We ran r²SCAN+rVV10 on rhombohedral In₂Ga₃NAs₄ (space group #160) and found that its volume is 22.4 Å³ per atom.
We ran DFT (PBEsol) on L12 PdCu₃ (-3% biaxial strain in the (001) plane) and found that its density is 10.32 g/cm³, its mean distance to the nearest neighbour is 2.508 Å, its shortest distance from Pd to its first shell of neighbours is 2.508 Å, its longest distance from Pd to its first shell of neighbours is 2.599 Å and its strain normal to the (001) plane is 3.940 %.
We ran GFN1-xTB (tight binding) on orthorhombic TaW₃S₈ (tantalum tungsten sulfide) (space group #25) (-2% biaxial strain in the (010) plane) and found that its density of states within about 0.4 eV of the Fermi level is 0.358 states/eV per atom, its energy relative to the unstrained cell is 9.978 meV/atom and its mean in-plane stress, positive in tension is -4.953 GPa.
We ran Stillinger-Weber (force field) on monoclinic Hg₄Zn₂Se₃Te₃ (space group #6) (+1% biaxial strain in the (100) plane) and found that its volume is 29.1 Å³ per atom.
When orthorhombic RuIr₂NbO₈ (ruthenium iridium niobium oxide) (space group #35) (+0.8% uniaxial strain along [001]) is calculated with DFT (PBE), the volume is 11.2 Å³ per atom.
When zinc-blende lead(II) selenide is calculated with r²SCAN+rVV10, the volume is 39.4 Å³ per atom. In experiments on PbSe (Fm-3m), the volume is 28.67 Å³/atom (298 K, diffraction).
When trigonal In₂AlN₃ (indium aluminum nitride) (space group #164) (at 8 GPa) is calculated with r2SCAN meta-GGA, the computed smallest direct gap is 1.966 eV.
When trigonal ordered In₀.₇₅Ga₀.₂₅N (space group #156) (-0.8% uniaxial strain along [0001]) is calculated with PET-OMat-S (machine-learned potential), the energy relative to the unstrained cell is 0.637 meV/atom and the uniaxial stress, positive in tension is -1.642 GPa.
We ran DFT (PBEsol) on trigonal ordered Si₀.₅Ge₀.₅ (space group #156) (at 2 GPa) (remark: doubtful: the k-points may have missed a band edge, or a crossing of bands) and found that its computed band gap is 0.16 eV. When Si0.5Ge0.5 (alloy, amorphous) is measured, the optical gap is 1.43 eV (film, hydrogenated a-Si,Ge:H, about 50 at.% Ge, magnetron sputtered, Tauc plot).
We ran DFT (PBEsol) on tetragonal ordered PbHf₀.₅Ti₀.₅O₃ (space group #99) and found that its volume is 13.4 Å³ per atom.
We ran rSCAN on cubic cobalt ferrite (space group #216) and found that its density of states within about 0.4 eV of the Fermi level is 0.425 states/eV per atom, its spin polarisation near the Fermi level is -23.36 % and its largest spin moment on one atom is 4.009 μB.
We ran DFT (PBEsol) on fcc tantalum metal and found that its volume is 18.2 Å³ per atom. Experiment gives Ta (P-421m) a volume of 18.41 Å³/atom (diffraction).
We ran DFT (PBEsol) on orthorhombic NaAgH₂O₂ (space group #18) (remark: doubtful: the differences between the cells may be largely numerical noise or rounding) and found that its hole mass (harmonic mean over directions) is 1.496 m_e.
When hexagonal gallium(III) phosphide is calculated with GFN1-xTB (tight binding), the volume is 22.5 Å³ per atom. In the lab, GaP (F-43m) shows a volume of 20.24 Å³/atom (diffraction).
When YSc2GaN4 (space group I4/mmm) is calculated with DFT (PBE), the volume is 12.1 Å³ per atom.
We ran DFT (PBE) on tetragonal CuSnP₂ (copper tin phosphide) (space group #122) and found that its volume is 21.7 Å³ per atom.
We ran DFT-LDA on hexagonal intermetallic AgIn₄ (space group #187) and found that its volume is 22.8 Å³ per atom.
We ran PET-MAD-S 1.6 (machine-learned potential) on hexagonal Tl₃InGa₂C₃ (thallium indium gallium carbide) (space group #189) and found that its volume is 19.7 Å³ per atom.
We ran HSEsol on rhombohedral ordered MgSi₀.₅Ge₀.₅O₃ (space group #146) and found that its computed smallest direct gap is 5.714 eV.
When monoclinic ordered In₀.₅Al₀.₅P (space group #8) is calculated with PET-MAD-S 1.6 (machine-learned potential), the volume is 23.0 Å³ per atom.
We ran r2SCAN meta-GGA on trigonal Sn₂SiGe₃ (space group #156) (-1.5% biaxial strain in the (0001) plane) and found that its energy relative to the unstrained cell is 6.280 meV/atom and its mean in-plane stress, positive in tension is -2.465 GPa.
When hexagonal ordered Al₃Si₀.₅Ge₀.₅ (space group #187) (+1.5% uniaxial strain along [1-100]) is calculated with LAK, the computed band gap is 0.00 eV.
We ran r2SCAN meta-GGA on a 2D sheet of aluminum trichloride (+2% biaxial strain in its plane) and found that its energy relative to the unstrained cell is 4.760 meV/atom and its mean in-plane stress, positive in tension is 1.120 N/m.
When Si5C4Ge (space group R3m) is calculated with DFT (PBEsol) (remark: doubtful), the density of states within about 0.2 eV of the Fermi level is 0.133 states/eV per atom.